Calculated properties

Mg3B5C in Amm2, +1.2% biaxial strain in the (010) plane
functional: PBE
volume: 9.4 Å³ per atom

Ge2Mg2SeTe3 in P4/mmm
functional: PET-OMat-S (machine-learned potential)
remark: without LO-TO splitting
highest zone-center phonon frequency: 236 cm⁻¹

CoCl2 in P-3m1
functional: rev-vdW-DF2
volume: 19.9 Å³ per atom
lab value: CoCl2 (R-3m): volume 21.09 Å³/atom (diffraction)

hexagonal Ga$_{2}$Mn$_{3}$La in P6/mmm
functional: PBE
volume: 17.4 Å³ per atom

tetragonal lithium orthoarsenate in I4/mmm
functional: SevenNet-0 (machine-learned potential)
shear modulus (Hill average): 73.94 GPa
Young's modulus (Hill average): 174.0 GPa
elastic constant C11: 216.9 GPa
elastic constant C12: 53.33 GPa
elastic constant C13: 55.34 GPa
elastic constant C33: 99.60 GPa

cubic ordered Mg$_{0.75}$Zn$_{0.25}$Te in P$\bar{4}$3m
functional: PBE
hole mass (harmonic mean over directions): 0.350 m_e

orthorhombic Zn$_{3}$Cd$_{3}$S$_{5}$Se in Pmm2
functional: PBEsol
lattice constant a: 3.680 Å
lattice constant b: 5.313 Å
lattice constant c: 11.18 Å
density: 5.867 g/cm³
mean distance to the nearest neighbour: 2.551 Å
shortest distance from Se to its first shell of neighbours: 2.657 Å

cubic tribarium tungstate in Fm$\bar{3}$m
functional: PBE
lattice constant a: 8.940 Å
density: 6.431 g/cm³
mean distance to the nearest neighbour: 2.246 Å

zinc-blende ZnSe, biaxially strained by +3% in the (001) plane
functional: Stillinger-Weber (force field)
energy relative to the unstrained cell: 12.27 meV/atom
mean in-plane stress, positive in tension: 2.929 GPa

t-zirconium(IV) oxide
functional: PBEsol
volume: 11.1 Å³ per atom
lab value: volume 11.13 Å³/atom (diffraction)

tetragonal Nb$_{2}$Ta$_{2}$HfN$_{5}$ in I4mm, biaxially strained by +1.6% in the (001) plane
functional: PBEsol
mean in-plane stress, positive in tension: 11.73 GPa

orthorhombic ordered CdSe$_{0.2}$Te$_{0.8}$ in Imm2
functional: r2SCAN
hole mass (harmonic mean over directions): 0.222 m_e

Mn2TiSnO6 in R3
functional: HSE06
theoretical band gap: 2.74 eV

orthorhombic ordered Hg$_{0.5}$Mg$_{0.5}$Se$_{0.5}$Te$_{0.5}$ in Pmm2
functional: PBEsol
hole mass (harmonic mean over directions): 0.148 m_e

orthorhombic ordered W$_{0.5}$Mo$_{0.5}$O$_{3}$ in Imma, 1.5 GPa
functional: rev-vdW-DF2
volume: 13.9 Å³ per atom

NaInO2 in R-3m
functional: LAK
remark: doubtful
hole mass (harmonic mean over directions): 1.534 m_e

Li2SnWO6 in R3
functional: PBE
formation energy: -2.00 eV per atom

L12 MnPt$_{3}$
functional: LDA
volume: 14.2 Å³ per atom
lab value: volume 14.83 Å³/atom (diffraction)

Sb$_{2}$STe$_{2}$, atomically thin sheet
functional: PBEsol
mean electron effective mass: 0.12 electron masses

chloromagnesite (anhydrous magnesium chloride)
functional: r2SCAN+D4
shear modulus (Hill average): 13.14 GPa
Young's modulus (Hill average): 32.88 GPa
elastic constant C11: 76.90 GPa
elastic constant C12: 19.10 GPa
elastic constant C13: 6.56 GPa

fluorite hafnium(IV) oxide
functional: PBE
remark: without LO-TO splitting
highest zone-center phonon frequency: 568 cm⁻¹
lab value: HfO2 (monoclinic, P21/c): highest zone-centre phonon 774 cm⁻¹ (highest Raman-active mode, Raman spectroscopy)

rhombohedral AlIn$_{2}$ScO$_{6}$ in R3, ordering with R3 symmetry, 58% of pairs unlike
functional: PBEsol
energy relative to the R3 order with 42% unlike pairs: 9.489 meV/atom

VCoSi in F-43m, -3% biaxial strain in the (001) plane, other dimensions held
functional: WC
hole mass (harmonic mean over directions): 0.618 m_e

monoclinic gallium sesquiselenide
functional: PET-OMAD-S (machine-learned potential)
volume: 24.3 Å³ per atom
lab value: volume 24.56 Å³/atom (diffraction)

monoclinic NiOs$_{3}$Sb$_{3}$As$_{5}$ in Pm, biaxially strained by -2% in the (001) plane
functional: PBE
volume: 18.5 Å³ per atom

trigonal GeY$_{2}$Sb$_{2}$Te$_{7}$ in P3m1
functional: HSE06@PBE
theoretical band gap: 0.77 eV

CdMg2ZnS3Se in Cm, -2.4% biaxial strain in the (001) plane
functional: r2SCAN
volume: 22.9 Å³ per atom

Ti2CGe MAX phase in P63/mmc, -0.75% uniaxial strain along [0001]
functional: PBE
remark: doubtful
density of states at the Fermi level: 0.393 states/eV per atom

trigonal ordered Ga$_{0.5}$Al$_{0.5}$N in P3m1, ordering with P3m1 symmetry, 38% of pairs unlike
functional: PET-MAD-S 1.6 (machine-learned potential)
energy relative to the P3m1 order with 25% unlike pairs: -0.400 meV/atom

orthorhombic Al$_{3}$P$_{2}$As in Imm2
functional: PBE+D2
hole mass (harmonic mean over directions): 0.313 m_e

orthorhombic Ti$_{2}$La$_{3}$N$_{3}$O$_{4}$ in Immm, with the lattice vectors of La$_{3}$Sn$_{2}$N$_{3}$O$_{4}$
functional: HSE03
theoretical band gap: 1.48 eV

tetragonal ReK$_{2}$F$_{4}$Cl$_{2}$ in P4/mmm, 4.5 GPa
functional: PBE
lattice constant a: 4.176 Å
lattice constant c: 9.400 Å
density: 4.167 g/cm³
mean distance to the nearest neighbour: 2.427 Å
shortest distance from Cl to its first shell of neighbours: 2.953 Å
longest distance from Cl to its first shell of neighbours: 2.964 Å